Calculated properties

r²SCAN gives MgHgAl (space group P-3m1) a cell volume per atom of 20 A^3/atom. rev-vdW-DF2 predicts that potassium metagallate (space group I-42d) has a cell volume per atom of 15 A^3/atom. In the lab, KGaO2 (Pbca) shows a volume of 15.07 Å³/atom (diffraction). r²SCAN predicts that Cu₃S₂ (space group P-42₁m) has a cell volume per atom of 15 A^3/atom. r²SCAN predicts that SrMgB2O5 (space group P1) has a cell volume per atom of 11 A^3/atom. r²SCAN predicts that PtSiS (space group Pca2₁) has a cell volume per atom of 16 A^3/atom. r2SCAN+rVV10 predicts that CsLa₃SnTe₃ (space group P2/m) has a cell volume per atom of 39 A^3/atom. r2SCAN+rVV10 gives CuPO₃ (space group Pnma) a cell volume per atom of 13 A^3/atom. r2SCAN+rVV10 gives La12CoNi9Ir2Al12 (space group Pm) a cell volume per atom of 20 A^3/atom.